Computed values

ordered Rb0.6Na0.4I (Immm) by HSE06 → calculated bandgap 4.36 eV
ordered Mg0.5Cd0.5RhN (P4/mmm) by HSE12s → c33 698.2 GPa, c44 41.37 GPa, Poisson's ratio (Hill) 0.328, vL (polycrystal) 5.484 km/s, aggregate shear-wave velocity VS 2.778 km/s, Debye temperature from elastic constants 389.8 K
TiAg2Au (Fmmm) by PBEsol+DMFT → calculated bandgap 0.00 eV
Pb3ZnSeTe3 (Cm) by vdW-DF-cx (remark: doubtful: it includes the strain energy of another functional's geometry) → formation enthalpy -0.35 eV per atom
Ga6As5Sb (P3m1) by r²SCAN (remark: doubtful: the gap is so narrow that the bands may be crossed or inverted) → calculated direct gap Eg,dir 0.032 eV
Au4Ta (C2/m) by SevenNet-l3i5 (machine-learned potential) (remark: doubtful: it relaxed to a cell whose proportions differ from the given one's by over 8%) → formation enthalpy -0.01 eV per atom
ordered La2GaAl2Sn0.5Ge0.5 (Imm2) by LDA → near-Fermi-level density of states (DOS, window half-width ≈ 0.4 eV) 0.477 states/eV per atom
ordered Si0.5Ge1.5N2O (P1) by r2SCAN+D3(BJ)-ATM → one-third of the trace of the high-frequency dielectric tensor 3.816, directionally averaged long-wavelength refractive index 1.953
InSc3B4 (Pmmm) by MACE-MPA-0 (machine-learned potential) (remark: doubtful: it relaxed to a cell whose proportions differ from the given one's by over 8%; without LO-TO splitting) → highest-frequency Γ mode without LO–TO splitting 731 cm⁻¹
Cs3AgTe (P63/m), -1.5% uniaxial strain along [0001], other dimensions held by LDA (remark: doubtful) → near-Fermi-level density of states (DOS, window half-width ≈ 0.2 eV) 0.351 states/eV per atom
Cu2TiY (P4/mmm) by r²SCAN → calculated bandgap 0.00 eV
Ba2SCl2 (P-3m1) by optB88-vdW → electron band mass 0.65 m_0
3R-copper gallium oxide, under uniaxial strain of +1.6% in the [0001] direction by r²SCAN → total (electronic + ionic) dielectric constant 10.0
CTe2 (carbon ditelluride) (Pa-3), P = 6 GPa by PET-OMat-S+D3(BJ) (machine-learned potential) → lowest Γ-point phonon frequency excluding acoustic modes (imaginary reported as negative) -105.5 cm⁻¹
SnGe2SSeTe (Cm) by optB88-vdW → formation enthalpy -0.34 eV per atom
ordered In0.5Al0.5P0.5As0.5 (Pmm2) by GFN1-xTB (tight binding) → average volume per atom 24.1 Å^3/atom
GaCl2I (P-1), P = 2 GPa by LDA (remark: without LO-TO splitting) → highest-frequency Γ mode without LO–TO splitting 421 cm⁻¹
ordered BaHf0.5Zr0.5O3 (Fm-3m), -2% (001) biaxial strain by MACE-MPA-0+D3(BJ) (machine-learned potential) → E(ε) − E(0) 13.86 meV/atom, direction-averaged in-plane stress σip (positive for tension) -7.789 GPa
ZnCaSi (Imma), lattice parameters set to CaAlSi values by optB88-vdW → calculated bandgap 0.00 eV
Zn2BeCdS4 (R3m) by PET-OMat-S (machine-learned potential) → bulk modulus B0 67 GPa
ordered Mg0.5Cd0.5O (R-3m), +1.6% (0001) biaxial strain by GLLB-SC → calculated bandgap 3.11 eV
Sr2MgBi2 (Cmc21) by r²SCAN → electron band mass 0.09 m_0
CuRuTi2 (P4/mmm) by r2SCAN+D3(BJ) → near-Fermi-level density of states (DOS, window half-width ≈ 0.2 eV) 0.899 states/eV per atom, mean Fermi velocity ⟨vF⟩ 3.073 10⁵ m/s
TiFeMo (Imma) by r²SCAN → formation enthalpy 0.10 eV per atom
SnAg2SeTe2 (Cmc21) by PBEsol → bulk modulus B0 47 GPa
VNb2CN2 (I4/mmm) by PBEsol → near-Fermi-level density of states (DOS, window half-width ≈ 0.2 eV) 0.571 states/eV per atom, Voigt–Reuss–Hill shear modulus 155.6 GPa, E_VRH 391.6 GPa, c11 570.4 GPa, c12 276.9 GPa, c13 110.2 GPa
S (P3221), +0.75% uniaxial strain along [0001] by PET-OMat-S+D3(BJ) (machine-learned potential) → lowest Γ-point phonon frequency excluding acoustic modes (imaginary reported as negative) 35.96 cm⁻¹
SnPb2SrO (P4/mmm), lattice parameters set to Ba2SrSnO values by PBEsol (remark: without LO-TO splitting) → highest-frequency Γ mode without LO–TO splitting 192 cm⁻¹
AgYTe2 (C2/m) by PET-OMAD-S (machine-learned potential) → Voigt–Reuss–Hill shear modulus 21.51 GPa, E_VRH 56.84 GPa, Poisson's ratio (Hill) 0.321, vL (polycrystal) 3.450 km/s, aggregate shear-wave velocity VS 1.771 km/s, Debye temperature from elastic constants 196.0 K
GaZnCuTi (Pmmm) by PET-OMat-S (machine-learned potential) → formation enthalpy -0.26 eV per atom
trigonal barium disilicide (P-3m1), under uniaxial strain of -2.4% in the [0001] direction by r²SCAN (remark: without LO-TO splitting) → highest-frequency Γ mode without LO–TO splitting 403 cm⁻¹ [lab value: BaSi2 (orthorhombic, Pnma): highest zone-centre phonon 486 cm⁻¹ (film, Raman microscopy)]
ZnSnP2 (zinc tin phosphide) (P-4m2) by r²SCAN → lattice constant a 4.002 Å, c lattice constant 5.632 Å, ρ_calc 4.529 g/cm^3, average nearest-neighbour interatomic distance 2.412 Å [lab value: ZnSnP2 (chalcopyrite, I-42d): density 4.527 g/cm³ (X-ray)]